{"compound": "CsYHf2O6", "space_group": "P2/m", "method": "r²SCAN0", "magnetization M [μB/atom]": 0.00}
{"compound": "Ti(NO3)4", "space_group": "P21/c", "method": "at 0 K, the Pockels tensor", "maximum clamped Pockels coefficient r^S [pm/V]": 0.00, "clamped (n³r/ε)_max with ε along the field [pm/V]": 0.00, "maximum clamped electro-optic figure of merit n³r [pm/V]": 0.00}
{"compound": "TaSi2", "space_group": "Cccm", "method": "r²SCAN", "volume [Å3/atom]": 14.4, "measured": "TaSi2 (P6422): volume = 14.47 Å³/atom (diffraction)"}
{"compound": "Tl5SrTiNbSe8", "space_group": "Pc", "system": "(100) surface", "method": "r²SCAN+rVV10", "surface energy [J/m^2]": 0.25}
{"compound": "scandium beryllium boride (ScBe2B)", "space_group": "Cmcm", "method": "r²SCAN", "magnetization M [μB/atom]": 0.00}
{"compound": "cadmium tin phosphide (CdSnP2)", "space_group": "P-4m2", "system": "temperature: 300", "method": "Boltzmann equation in r²SCAN+rVV10", "direction-averaged lattice thermal conductivity κ_L at room temperature from dispersion-corrected r2SCAN [W/m·K]": 19.3, "smallest eigenvalue of the κ_L tensor at room temperature (r2SCAN-BTE) [W/m·K]": 17.01, "lattice thermal conductivity anisotropy ratio κ_max/κ_min at room temperature (BTE, r2SCAN)": 1.20, "r2SCAN BTE mode-averaged phonon linewidth normalized by frequency at room temperature [%]": 0.40, "coherence fraction κ_C/(κ_P + κ_C) at room temperature from r2SCAN BTE calculations [%]": 0.00, "measured": "CdSnP2 (chalcopyrite, I-42d): thermal conductivity = 14 W/(m K) (300 K)"}
{"compound": "potassium nickel oxide (K2NiO2)", "space_group": "I4/mmm", "method": "r²SCAN+U", "maximum local magnetic moment [μ_B]": 1.36, "J_s [T]": 0.00, "energy by which FM order is favored over the best competing order [meV per magnetic atom]": -6}
{"compound": "ramsdellite MnO2", "space_group": "Pnma", "method": "r²SCAN+U", "magnetization M [μB/atom]": 0.00}
{"compound": "(110) Ag3Ge5P6 surface", "space_group": "I-43m", "method": "r²SCAN+rVV10", "remark": "may be polar", "surface energy [J/m^2]": 1.15}
{"compound": "ordered Zr1.75Ti0.25Ni", "space_group": "Imma", "method": "GGA-PBEsol", "heat of formation [eV atom⁻¹]": -0.26}
{"compound": "half-Heusler NbCoSb", "space_group": "F-43m", "method": "r²SCAN", "maximum local magnetic moment [μ_B]": 0.62, "J_s [T]": 0.22, "modulus of the electron spin polarization P(E_F) [%]": 92, "energy by which FM order is favored over the best competing order [meV per magnetic atom]": 21}
{"compound": "copper magnesium oxide (CuMg4O5)", "space_group": "I4/m", "method": "r²SCAN+U", "D_calc [g cm⁻³]": 4.29, "energy relative to competing phases [meV atom⁻¹]": 40}
{"compound": "Sr4La5C18", "space_group": "P4/mmm", "method": "r²SCAN", "magnetization M [μB/atom]": 0.00}
{"compound": "Cu5Ge5Si2", "space_group": "P-3m1", "system": "spin polarisation off", "method": "r²SCAN", "volume [Å3/atom]": 17.1}
{"compound": "cadmium oxide (CdO2)", "space_group": "P42/mnm", "method": "r²SCAN", "heat of formation [eV atom⁻¹]": -0.21}
{"compound": "magnesium hafnium nitride (Mg6HfN2)", "space_group": "P-3m1", "method": "r²SCAN", "e-ph-limited resistivity at room temperature, minimised over current direction [μΩ-cm]": 7.71, "ρ_max/ρ_min over crystal directions": 7.85, "electrical resistivity due to phonon scattering at 77 K, calculated with Ziman's formula and the r2SCAN functional [μΩ-cm]": 1.16, "temperature coefficient of the phonon-limited resistivity at room temperature in r2SCAN [% per K]": 0.411, "r2SCAN Drude scattering time τ at room temperature [fs]": 18.6, "Drude plasma frequency calculated with r2SCAN [eV]": 4.91}
{"compound": "Cu-Be compound CuBe4", "space_group": "P21/m", "method": "isotropic Eliashberg theory in r²SCAN", "r2SCAN-based isotropic Migdal–Eliashberg critical temperature corrected for spin-orbit interaction where applicable [K]": 1.4}
{"compound": "Zn3N2", "space_group": "C2/m", "method": "HSE", "calculated minimum direct energy gap [eV]": 0.47, "D_calc [g cm⁻³]": 5.94, "measured": "Zn3N2 (Ia-3): optical gap = 1.28 eV (film, optical transmission); Zn3N2 (cubic, Ia-3): density = 6.4 g/cm³ (calculated from crystal structure)"}
{"compound": "ScTi2Ge2N6", "space_group": "R-3m", "method": "GGA-PBEsol", "shear modulus G [GPa]": 80, "Young's modulus [GPa]": 191}
{"compound": "ordered TiTa0.5Nb0.5O4", "space_group": "P1", "method": "HSE06, on the structure from r²SCAN+U, of the electrons alone, at long wavelengths", "optical refractive index": 2.270, "n_max − n_min": 0.131}
{"compound": "BONH2", "space_group": "P212121", "method": "the Bethe-Salpeter equation (on r²SCAN's bands)", "BSE binding energy of the lowest singlet exciton [eV]": 1.360, "exciton singlet–triplet splitting [meV]": 248.6, "oscillator strength of the first bright exciton along its strongest polarization direction [per nm³]": 17.2, "total oscillator strength of the first bright excitonic transition [per nm³]": 5.72, "offset above S_1 of the lowest singlet exciton that is not optically dark [meV]": 1, "splitting between the lowest singlet and the lowest bright exciton [meV]": 1}
{"compound": "orthorhombic PtSi", "method": "r²SCAN", "volume [Å3/atom]": 15.1, "measured": "volume = 14.95 Å³/atom (diffraction)"}
{"compound": "ruthenium boride (RuB)", "space_group": "P-6m2", "system": "spin-orbit: if heavy", "method": "isotropic Eliashberg theory in r²SCAN", "r2SCAN-based isotropic Migdal–Eliashberg critical temperature corrected for spin-orbit interaction where applicable [K]": 0.0}
{"compound": "NdP3O9", "space_group": "C2221", "method": "r²SCAN+rVV10", "D_calc [g cm⁻³]": 3.66, "energy relative to competing phases [meV atom⁻¹]": -5}
{"compound": "6R-TaS2", "space_group": "R3m", "method": "r²SCAN+rVV10, from the optical spectrum", "plasma frequency of the conduction electrons [eV]": 3.14, "measured": "TaS2 (P63/mmc): plasma energy = 2.98 eV (single crystal, in the basal plane, in-plane reflectivity)"}
{"compound": "TiW3", "space_group": "Immm", "method": "r²SCAN", "volume [Å3/atom]": 15.8}
{"compound": "Y3O4Br", "space_group": "Cmcm", "method": "r²SCAN", "magnetization M [μB/atom]": 0.00}
{"compound": "titanium tin oxide (Ti3Sn11O7)", "space_group": "P21", "method": "r²SCAN", "magnetization M [μB/atom]": 0.00}
{"compound": "Ba-Sr-Hg-Sn compound BaSrHgSn", "space_group": "P4/nmm", "system": "(100) surface plane", "method": "r²SCAN", "surface energy [J/m^2]": 0.55}
{"compound": "barium magnesium platinum oxide (BaMgPt2O6)", "space_group": "P-31m", "method": "r²SCAN", "bulk elastic modulus [GPa]": 98}
{"compound": "LaAlTeO6", "space_group": "P312", "method": "r²SCAN, at 300 K with vibrations", "equilibrium volume at room temperature (r2SCAN + phonons) [Å3/atom]": 13.06}
{"compound": "La8As2O8Se", "space_group": "C2/m", "method": "r²SCAN+rVV10", "bulk elastic modulus [GPa]": 68}